Formula  Symmetry  Case  Method  Result  experiment
MoSbF  P-6m2  -  PBE+D3(BJ)  density 7.231 g/cc; mean distance to the closest neighbouring atom 2.529 Å; unit-cell parameter a 3.109 Å; cell parameter along the c axis 12.99 Å; average Sb-site bond length (9 nearest neighbors) 3.009 Å  -
MoV2TaCN3  P3m1  -  PBE  density 9.219 g/cc; mean distance to the closest neighbouring atom 2.119 Å; unit-cell parameter a 2.849 Å; cell parameter along the c axis 11.09 Å; average V-site bond length (6 nearest neighbors) 2.096 Å  -
TlAsI4  Cmmm  -  PBEsol  density 5.373 g/cc; mean distance to the closest neighbouring atom 2.925 Å; unit-cell parameter a 10.71 Å; b 10.79 Å; cell parameter along the c axis 4.210 Å; average As-site bond length (6 nearest neighbors) 2.864 Å  -
Hg2MoO4 (mercurous molybdate)  I4/mmm  -  PBE  density 8.716 g/cc; mean distance to the closest neighbouring atom 2.142 Å; unit-cell parameter a 3.794 Å; cell parameter along the c axis 14.85 Å; average Mo-site bond length (4 nearest neighbors) 1.897 Å  -
WReTe4  P-6m2  -  rev-vdW-DF2  density 9.510 g/cc; mean distance to the closest neighbouring atom 2.721 Å; unit-cell parameter a 3.591 Å; cell parameter along the c axis 13.76 Å; average W-site bond length (6 nearest neighbors) 2.747 Å  -
SnGe  P3m1  -  r²SCAN  density 6.690 g/cc; mean distance to the closest neighbouring atom 2.929 Å; unit-cell parameter a 3.321 Å; cell parameter along the c axis 9.947 Å; average Ge-site bond length (12 nearest neighbors) 3.125 Å  -
VTaO4  I-4m2  spins alternating (001) planes  PBEsol  density 6.780 g/cc; mean distance to the closest neighbouring atom 1.975 Å  -
Ga2SeTe2  R3m  -  rev-vdW-DF2  density 6.184 g/cc; mean distance to the closest neighbouring atom 2.704 Å; unit-cell parameter a 3.910 Å; cell parameter along the c axis 28.82 Å; average Ga-site bond length (6 nearest neighbors) 2.809 Å  -
Nb2CS MAX phase  -  -  PBEsol  density 7.155 g/cc; mean distance to the closest neighbouring atom 2.289 Å; unit-cell parameter a 3.264 Å; cell parameter along the c axis 11.57 Å; average Nb-site bond length (3 nearest neighbors) 2.188 Å  a = 3.299 Å (293 K, powder XRD)
ZrAl2CaO6  I-42m  -  PBE  density 4.646 g/cc; mean distance to the closest neighbouring atom 1.967 Å; unit-cell parameter a 5.202 Å; cell parameter along the c axis 7.429 Å; average Ca-site bond length (20 nearest neighbors) 2.863 Å  -
Zr2MgN3Br  P4/mmm  -  PBEsol  density 5.521 g/cc; mean distance to the closest neighbouring atom 2.242 Å; unit-cell parameter a 3.165 Å; cell parameter along the c axis 9.871 Å; average Br-site bond length (6 nearest neighbors) 3.041 Å  -
Ga3InBi4  Cm  -  PBE  density 6.853 g/cc; mean distance to the closest neighbouring atom 2.811 Å; unit-cell parameter a 17.17 Å; b 4.618 Å; cell parameter along the c axis 8.006 Å; conventional-cell β 117.7 °  -
GeSn4SeTe4  I4mm  -  PBE  density 6.036 g/cc; mean distance to the closest neighbouring atom 2.960 Å; unit-cell parameter a 4.442 Å; cell parameter along the c axis 31.70 Å; average Ge-site bond length (6 nearest neighbors) 3.127 Å  -
GaIn2NAs2  Imm2  -  PBE  density 5.720 g/cc; mean distance to the closest neighbouring atom 2.289 Å; unit-cell parameter a 3.921 Å; b 12.23 Å; cell parameter along the c axis 5.609 Å; average N-site bond length (4 nearest neighbors) 2.191 Å  -
SbNbO4  Cmmm  -  PBEsol  density 5.792 g/cc; mean distance to the closest neighbouring atom 2.027 Å; unit-cell parameter a 7.028 Å; b 7.144 Å; cell parameter along the c axis 3.182 Å; average Sb-site bond length (6 nearest neighbors) 2.252 Å  SbNbO4 (stibiocolumbite, Pna21): density 5.728 g/cm³ (calculated from X-ray cell)
PtMoS4  P-6m2  -  PBE+D3(BJ)  density 6.482 g/cc; mean distance to the closest neighbouring atom 2.418 Å; unit-cell parameter a 3.248 Å; cell parameter along the c axis 11.76 Å; average Pt-site bond length (6 nearest neighbors) 2.414 Å  -
Ni2SrSb2  P-4m2  -  PBE  density 6.659 g/cc; mean distance to the closest neighbouring atom 2.681 Å; unit-cell parameter a 3.510 Å; cell parameter along the c axis 9.077 Å; average Ni-site bond length (5 nearest neighbors) 2.653 Å  -
Sn4Ge3Pb3  Imm2  -  PBE  density 6.281 g/cc; mean distance to the closest neighbouring atom 2.779 Å; unit-cell parameter a 4.575 Å; b 4.595 Å; cell parameter along the c axis 33.06 Å; average Pb-site bond length (4 nearest neighbors) 2.888 Å  -
YB6 (yttrium hexaboride)  Pm-3m  -  PBEsol  density 3.770 g/cc; mean distance to the closest neighbouring atom 1.817 Å; unit-cell parameter a 4.076 Å; average Y-site bond length (24 nearest neighbors) 2.994 Å  density 3.72 g/cm³ (288 K), a = 4.1 Å (cubic)
BN (boron nitride)  P63/mmc  -  PBEsol  density 3.853 g/cc; mean distance to the closest neighbouring atom 1.749 Å; unit-cell parameter a 2.484 Å; cell parameter along the c axis 4.004 Å; minimum B–neighbor distance d_min 1.749 Å  BN (cubic, F-43m): density 3.48 g/cm³ (theoretical full density)
Te3MoO12  Im-3m  -  LDA  density 5.244 g/cc; mean distance to the closest neighbouring atom 1.877 Å; unit-cell parameter a 7.517 Å; mean first-shell distance ⟨R⟩ for the Te site 1.881 Å  -
MoAl2  I4/mmm  -  PBE  density 5.364 g/cc; mean distance to the closest neighbouring atom 2.694 Å; unit-cell parameter a 3.243 Å; cell parameter along the c axis 8.826 Å; average Mo-site bond length (14 nearest neighbors) 2.894 Å  -
TaNbCr4  F-43m  +1% biaxial strain in the (001) plane  PBEsol  density 9.846 g/cc; mean distance to the closest neighbouring atom 2.555 Å; shortest Nb–neighbor distance in the first coordination shell 2.820 Å; maximum distance from Nb to its first-shell neighbors 2.978 Å; strain perpendicular to the (001) plane -1.258 %  -
cubic Laves phase Mo2Zr  -  -  PBEsol  density 8.815 g/cc; mean distance to the closest neighbouring atom 2.815 Å; unit-cell parameter a 7.528 Å; average Mo-site bond length (6 nearest neighbors) 2.662 Å  density 8605 kg/m³, or 8.605 g/cm³ (C15 Laves, polycrystal, X-ray density), a = 7.548 Å (diffraction)